Computed values

Formula	Space group	Case	Theory	Remark	Computed smallest direct gap [eV]	observed
PbGa2O4	#9	-	GGA-PBE	-	3.488	-
Ge5Sn3	P3m1	-3.6% uniaxial strain along [0001], other dimensions held	PBE0	doubtful: the step to a band edge, which was taken from another method's bands, may not hold here	0.718	-
pre-perovskite PbTiO3	I4/m	+3% biaxial strain in the (001) plane	GGA-PBE	-	2.365	-
GeTiO3	Pm-3m	-	HSEsol	-	3.116	-
lithium zinc thiophosphate	#82	at 0.5 GPa	PW91	-	2.996	-
GaAl2N3	I-4m2	-	HSE06@PBE	-	4.564	GaAl2N3 (alloy, P63mc): band gap = 4.87 eV (film, optical transmittance and reflectance)
InAlPSb	#160	-	HSE06@PBE	-	0.729	-
AsSbSTe2	-	2D form	HSE03	-	1.333	-
yttrium orthoaluminate	#167	-	HSE06	-	6.803	-
Pb2SnTiO6	#99	-	GLLB-SC	-	3.834	-
Bi2Sb4Se6Te3	-	2D form, biaxially strained in plane by +1.2%	HSE06@PBE	-	1.419	-
SiGe	#11	(001) in-plane biaxial strain of -2%	GGA-PBE	-	0.248	-
InAl2BP4	#156	+1.5% [0001] uniaxial strain, lateral dimensions fixed	HSE06@PBE	-	0.953	-
Ga2Al2P3As	#6	-	HSE06@PBE	-	2.099	-
Hf2ZrSe6	#164	(0001) biaxial strain, ε_∥ = +2.4%, ε_⊥ = 0	PBE0	-	2.318	-
NaBeAs	#194	-	HSE06@PBE	-	2.037	-
Sc3InN4	Cmmm	+1.2% biaxial strain in the (001) plane	LDA	-	0.581	-
ZnSnPAs	I212121	+1.5% uniaxial strain along [001]	GGA-PBEsol	-	0.250	-
lithium arsenide	#225	-	PBE0	-	3.928	-
Sc2AlN3	#71	+4.5% shear deformation between [001] and [100]	GLLB-SC	-	3.031	-
WGe2SiO8	#143	-	GGA-PBEsol	-	3.122	-
double perovskite strontium magnesium tungstate	#87	uniaxial strain ∥ [001]: +0.8%	HSE06@PBE	-	4.878	unstrained Sr2MgWO6 (I4/m): optical gap = 3.6 eV (at room temperature, from the onset of optical absorption)
cubic SrF2	Fm-3m	+1.6% biaxial strain in the (110) plane, other dimensions held	GW (G0W0@PBE)	-	10.13	-
MgSn2O3	#156	-	HSE06@PBE	-	1.583	-